First-principles data

According to revTPSS, InTeS (No. 14) has a volume per atom of 27.4 Å³/atom.

At the DFT-HSE06 level, huntite-type YAl<sub>3</sub>B<sub>4</sub>O<sub>12</sub> (remark: doubtful) shows a hole effective mass (harmonic mean over directions) of 6.449 m₀.

At the SevenNet-l3i5 (machine-learned potential) level, Fe<sub>7</sub>Ge (No. 225) shows a volume per atom of 12.1 Å³/atom.

According to PET-MAD-S 1.6 (machine-learned potential), Nb<sub>5</sub>Mo<sub>3</sub> (No. 123) has a lowest ω<sub>opt</sub>(Γ) (< 0 if imaginary) of 50.97 cm-1.

According to DFT-PBEsol, PtCo<sub>2</sub>PdNi<sub>4</sub> (No. 47) (+1% uniaxial strain along [100]) has a volume per atom of 11.6 Å³/atom.

At the DFT-HSE06 level, TiSiGe (No. 38) (-1.5% biaxial strain in the (010) plane) shows a computed band gap of 0.00 eV.

According to rSCAN, Ba<sub>2</sub>LuRuO<sub>6</sub> (No. 225) (started as Fm-3m) has a largest local magnetic moment (spin contribution) of 2.025 Bohr magnetons. As measured, it has an ordered moment of 2.06 μB (powder, for Ru, neutron diffraction).

At the PBEsol+DMFT level, VAu<sub>4</sub> (No. 12) (-2.4% biaxial strain in the (001) plane) shows a largest lasting magnetic moment of any d shell in the paramagnetic regime of 2.564 Bohr magnetons and a largest instantaneous d-shell moment m<sub>inst</sub> of 2.960 Bohr magnetons.

At the DFT (LDA) level, a sheet of InGa2TeSe2 (remark: doubtful) shows an EA of 4.08 eV.

At the rVV10 level, CO<sub>2</sub> (No. 136) shows a volume per atom of 14.0 Å³/atom. Measurements on CO2 (Pa-3) find a volume of 14.82 Å³/atom (150 K, diffraction).

According to HSE06+D3(BJ), C<sub>10</sub>H<sub>2</sub>Cl<sub>2</sub>O<sub>2</sub>S<sub>2</sub> (No. 14) (at 4 GPa) has a computed band gap of 1.06 eV.

At the DFT-PBEsol level, CuInSn (No. 166) shows a ΔH<sub>f</sub> of -0.03 eV per atom.

At the DFT-PBEsol level, CaCoF5 (C2/m) shows a volume per atom of 14.5 Å³/atom.

At the DFT-PBEsol level, Dy<sub>6</sub>Al<sub>2</sub>O (No. 225) shows a ΔH<sub>f</sub> of -0.85 eV per atom.

At the PET-OMat-S (machine-learned potential) level, Si<sub>7</sub>C (No. 25) shows a volume per atom of 17.5 Å³/atom.

According to DFT-PBEsol, Ca<sub>3</sub>Ni<sub>7</sub>SiGe (No. 166) (R-3m order with 0% unlike pairs) has a computed band gap of 0.00 eV.